Simulation summary

* CSe$_2$W$_2$ (space group R-3m, no. 166): HSE06+D3(BJ) (remark: without LO-TO splitting) maximum zone-center phonon frequency (no LO-TO splitting) 701 1/cm
* antifluorite Li2Te (space group Fm-3m), -1.5% biaxial strain in the (001) plane, other dimensions held: r2SCAN (remark: without LO-TO splitting) maximum zone-center phonon frequency (no LO-TO splitting) 316 1/cm
* chalcopyrite cadmium germanium arsenide (space group I-42d, no. 122), +1.5% uniaxial strain parallel to [110]: PBEsol (remark: without LO-TO splitting) maximum zone-center phonon frequency (no LO-TO splitting) 258 1/cm; vs experimental value: unstrained CdGeAs2 (I-42d): highest zone-centre phonon 273.7 cm⁻¹ (room-temperature micro-Raman)
* SrCa2SSe2 (space group Immm), -3.6% biaxial strain in the (001) plane: r2SCAN (remark: without LO-TO splitting) maximum zone-center phonon frequency (no LO-TO splitting) 274 1/cm